crystal; space group; method; sound velocity, longitudinal [km/s]; transverse speed of sound [km/s]; ΘD [K]; measured
α-Dy; -; PBE+D3; 2.93; 1.72; 182; longitudinal speed of sound 2960 m/s (hcp, 293 K), transverse speed of sound 1720 m/s, Debye temperature 155 K (293 K, calorimetric)
berthierite (FeSb2S4); Pnma, no. 62; optB88-vdW; 4.22; 2.38; 286; Debye temperature 247 K (orthorhombic berthierite, ceramic, calorimetric, heat capacity below 6 K)
scheelite-type MoSrO4; I41/a, no. 88; LDA; 5.11; 2.69; 371; longitudinal speed of sound 5.079 km/s (Hill average from single-crystal elastic constants, ultrasonic pulse), transverse speed of sound 2.83 km/s (298 K, Hill average from single-crystal elastic constants, ultrasonic pulse), Debye temperature 252 K (scheelite, from elastic constants)
hexagonal CuDyGe; P63mc, no. 186; vdW-DF2; 4.01; 2.27; 272; -
haydeeite (Cu3MgO6H6Cl2); -; LDA; 5.18; 2.88; 440; -
B4 ZnO; -; PBE; 5.81; 2.76; 400; longitudinal speed of sound 6.4 km/s (zincite), transverse speed of sound 2.803 km/s (zincite, polycrystal, 298 K, 99% dense, ultrasonic interferometry), Debye temperature 410 K (zincite, polycrystal, 298 K, from elastic constants, 99% dense)
ZB InAs; -; rVV10; 3.87; 2.11; 223; longitudinal speed of sound 4.2 km/s, transverse speed of sound 2.35 km/s, Debye temperature 249 K (sphalerite, 0 K)
layered perovskite RuSr2O4; -; AM05; 6.24; 3.31; 462; Debye temperature 410 K (calorimetric, T^3 term of the specific heat)
hexagonal Co3LuB2; P6/mmm, no. 191; revPBE+D3; 6.52; 3.81; 577; Debye temperature 476 K (calorimetric, specific heat)
Rh; Fm-3m; PBE; 6.16; 3.54; 483; longitudinal speed of sound 6 km/s, transverse speed of sound 3470 m/s, Debye temperature 512 K (compiled low-temperature limit)
monoclinic Cu2GeS3; Cc; LDA; 5.59; 2.89; 368; longitudinal speed of sound 5.66 km/s (298 K, ultrasonic), Debye temperature 252 K
cubic YbB6; Pm-3m, no. 221; rVV10; 6.87; 3.82; 538; Debye temperature 265 K
half-Heusler NiMnSb; F-43m, no. 216; BLYP; 4.52; 2.38; 301; Debye temperature 312 K (bulk, from wave vector dependent scattering, inelastic neutron scattering)
C16 NiZr2; I4/mcm, no. 140; MS2; 4.62; 1.78; 223; longitudinal speed of sound 4.3 km/s (tetragonal CuAl2-type, 300 K, ultrasonic sound velocity), transverse speed of sound 1.801 km/s (tetragonal CuAl2-type, 300 K, ultrasonic sound velocity), Debye temperature 221 K (calorimetric, ac calorimetry)
hexagonal Co3CeB2; P6/mmm, no. 191; optB88-vdW; 6.49; 3.60; 534; Debye temperature 505 K (calorimetric, T^3 term of low-temperature specific heat)
chalcopyrite GaAgS2; -; PBE; 4.43; 2.16; 255; Debye temperature 255 K
monoclinic V2NaO4; C2/c, no. 15; MS2; 5.88; 3.13; 388; -
Al2MgO4 spinel; Fd-3m, no. 227; r²SCAN+D3; 9.81; 5.45; 845; longitudinal speed of sound 9.93 km/s (spinel), transverse speed of sound 5470 m/s, or 5.47 km/s (spinel, average value), Debye temperature 862 K (300 K, from elastic constants)
tetragonal Mn2BaSb2; I4/mmm, no. 139; r²SCAN+rVV10; 3.50; 1.95; 212; Debye temperature 202 K (tetragonal ThCr2Si2-type, calorimetric, heat capacity)
full-Heusler Ni2HfSn; Fm-3m; vdW-DF2; 4.08; 1.84; 238; Debye temperature 280 K (calorimetric, low-temperature specific heat)
bcc Na; -; r²SCAN+D3; 3.42; 1.72; 161; longitudinal speed of sound 3310 m/s, or 3.31 km/s (bcc), transverse speed of sound 1.7 km/s (293 K), Debye temperature 158 K (low temperature limit)
marokite (Mn2CaO4); -; RPBE; 5.20; 3.32; 455; -
galena (PbS); -; vdW-DF3-opt2; 3.65; 2.06; 220; longitudinal speed of sound 3450 m/s (300 K, ultrasonic pulse-echo), transverse speed of sound 2.049 km/s (295 K, Voigt-Reuss-Hill average of measured elastic constants), Debye temperature 225 K (cubic NaCl, calorimetric, three-dimensional Debye fit, 50 K to room temperature)
double perovskite WNiBa2O6; -; r2SCAN; 5.67; 3.15; 440; -